Q: What does HSE06 give for InBSb2 (P-4m2) (+1.6% uniaxial strain along [001])?
A: The calculated band gap is 0.0 eV.

Q: What does HSE03 give for YScPd2Ga2 (P-3m1)?
A: The calculated band gap is 0.0 eV.

Q: What does LDA give for Cu3Au-type PtNi3 (+1.5% biaxial strain in the (001) plane, other dimensions held)?
A: The calculated band gap is 0.0 eV.

Task: estimate the SOGGA result for ZrTiGe2Si2 (C2/m).
Answer: calculated band gap 0.0 eV

Task: estimate the PBEsol result for LuFCl2 (C2/c).
Answer: calculated band gap 4.9 eV

Task: estimate the GLLB-SC result for Be2HgZnSe4 (Cm) (+3.6% shear strain between [100] and [010]).
Answer: calculated band gap 2.0 eV

Q: What does HSE06 give for Al2STe2 (Imm2)?
A: The calculated band gap is 3.3 eV.

Q: What does r²SCAN+D3(BJ)-ATM give for ZrTi3Ge2 (I4mm)?
A: The calculated band gap is 0.0 eV.

Q: What does PBEsol give for Cu3In2ScO6 (C2/m)?
A: The calculated band gap is 1.1 eV.

When unstrained Sn3SSe5 (alloy, P-3m1) is measured, the optical gap is 1.41 eV (300 K, piezoreflectance).
Task: estimate the r²SCAN+D3(BJ) result for Sn3SSe5 (R3) (+1.2% shear strain between [1-100] and [11-20]).
Answer: calculated band gap 1.0 eV

Q: What does PBEsol+D3(BJ) give for NaLi2AgI4 (I-42m) (-4.5% uniaxial strain along [110])?
A: The calculated band gap is 2.9 eV.

Q: What does r²SCAN0 give for CsMg2Cl5 (C2)?
A: The calculated band gap is 7.3 eV.

Task: estimate the r2SCAN result for AlBN2 (Pmc21) (-0.5% biaxial strain in the (001) plane).
Answer: calculated band gap 4.8 eV

Task: estimate the r²SCAN+SOC result for IrAgCu2 (P4/mmm) (at 5 GPa).
Answer: calculated band gap 0.0 eV

Task: estimate the PBEsol result for CrIr3 (Pm-3m).
Answer: calculated band gap 0.0 eV

Q: What does HSE06 give for Au3SeF2 (Immm)?
A: The calculated band gap is 0.0 eV.

Q: What does HSEsol+SOC give for ZrAuInSn (Pmmm)?
A: The calculated band gap is 0.0 eV.

Q: What does HSE06 give for Ag2CdSnSeSTe2 (Cm)?
A: The calculated band gap is 0.5 eV.

As measured, Zn3In2O6 (lamellar, wurtzite-type ZnO slabs interspersed with InO3 lamella, R-3m) has a band gap of 2.6 eV.
Task: estimate the PBEsol result for Zn3In2O6 (R3m).
Answer: calculated band gap 0.6 eV

Task: estimate the HSE06 result for TiPtCu (P4/nmm).
Answer: calculated band gap 0.0 eV

Task: estimate the HSE06 result for NbCr3 (Immm) (on the lattice of VCr3).
Answer: calculated band gap 0.0 eV

Q: What does M11 give for MoN2 (P-6m2)?
A: The calculated band gap is 5.2 eV.

Measurements on TiSi (Pnma) find a band gap of 0 eV (metallic, no gap).
Task: estimate the SCAN result for TiSi (Fm-3m).
Answer: calculated band gap 0.0 eV

Q: What does WC give for BeCdSi2As4 (I-4) (-2.25% uniaxial strain along [001])?
A: The calculated band gap is 1.1 eV.